First-principles data

β-cristobalite SiO2 [I-42d] by DFT (PBE) (remark: without LO-TO splitting) => highest zone-center phonon 1102 cm⁻¹; vs observed: SiO2 (rutile (stishovite), P42/mnm): highest zone-centre phonon 967 cm⁻¹ (Raman scattering)
HfCo6Ge6 [No. 191], (0001)-plane biaxial strain: +1.2% by DFT (PBEsol) => volume 12.9 Å³ per atom
Hg2ZnTe3 [No. 119] by DFT (PBEsol) (remark: doubtful) => shear modulus (Hill average) 15.97 GPa, Young's modulus (Hill average) 42.80 GPa, elastic constant C11 68.91 GPa, elastic constant C12 26.66 GPa, elastic constant C13 37.91 GPa, elastic constant C33 57.70 GPa
ordered Ge0.25Si0.75 [No. 10], -2.4% biaxial strain parallel to (100), zero out-of-plane strain by DFT (PBEsol) => lowest optical phonon at the zone centre (negative if imaginary) 70.20 cm⁻¹
PtSe2, ultrathin sheet, uniaxial strain of +1% in the sheet plane, transverse to the shortest primitive vector by PET-OMAD-S (machine-learned potential) (remark: without LO-TO splitting) => highest zone-center phonon 236 cm⁻¹
ordered Co2Si0.75Ge0.25 [No. 6] by WC (remark: doubtful: the average over energy may be far from the value at the Fermi level itself, and can even change the other way) => density of states within about 0.4 eV of the Fermi level 1.004 states/eV per atom
MgZn5O6 [P-3m1], -3% uniaxial strain along [11-20] by rigid-ion Morse (force field) => volume 9.0 Å³ per atom
Li2TaNbO6 [R3] by r2SCAN meta-GGA => calculated smallest direct gap 3.892 eV
PbRuO3 [No. 221] by DFT (PBEsol) => density of states within about 0.2 eV of the Fermi level 0.648 states/eV per atom, spin polarisation near the Fermi level -0.35 %, largest spin moment on one atom 0.831 μB
AgCu3Ni2Sn2 [No. 38] by DFT (PBE) => formation energy -0.01 eV per atom
BaCuSnO4 [No. 107] by SCAN => calculated band gap 0.00 eV
GeZnO2 [No. 156] by SevenNet-0 (machine-learned potential) (remark: without LO-TO splitting) => highest zone-center phonon 484 cm⁻¹
GeSi2N4 [No. 6] by HSE06@PBE => calculated band gap 5.21 eV
W3MoS7Te, sheet, -2.4% biaxial strain in its plane by HSE06@PBE (remark: doubtful) => ionization energy 5.40 eV
CaCd2P2 [No. 164], +2% biaxial strain parallel to (0001), zero out-of-plane strain by PBE+D3 => hole mass (harmonic mean over directions) 0.381 m_e
InBNP [No. 160] by PBE+D3(BJ) => lowest optical phonon at the zone centre (negative if imaginary) 140.2 cm⁻¹
ordered InAs0.5Sb0.5 [No. 156] by PET-OMat-S (machine-learned potential) => bulk modulus 42 GPa
Pb6HgZnSe8 [P2/m] by PBE0@PBE => calculated band gap 1.89 eV
fluorite-type SnO2, keeping the ZrO2 lattice by DFT (PBE) (remark: doubtful: the gap is so narrow that the bands may be crossed or inverted) => calculated smallest direct gap 1.360 eV; vs observed: SnO2 (P42/mnm): band gap 3.5 eV (n-type electrode)
ordered Mg0.5Zn0.5O [No. 156], (0001)-plane biaxial strain: +2.4% by RPBE => energy relative to the unstrained cell 7.288 meV/atom, mean in-plane stress, positive in tension 3.367 GPa
Ga3BAs4 [P-43m] by RPBE => shear modulus (Hill average) 48.12 GPa, Young's modulus (Hill average) 116.5 GPa, elastic constant C11 115.1 GPa, elastic constant C12 42.84 GPa, elastic constant C44 58.30 GPa
ordered Ba0.5Sr0.5VO3 [No. 123] by PET-OMat-S (machine-learned potential) => bulk modulus 158 GPa
ordered In0.5Ga0.5As [No. 166], (0001)-plane biaxial strain: +0.8% by PET-OMat-S (machine-learned potential) => volume 21.7 Å³ per atom
ordered Ba0.5Sr0.5HfO3 [No. 225], +3% biaxial strain parallel to (001), zero out-of-plane strain by DFT (PBE) => calculated band gap 3.48 eV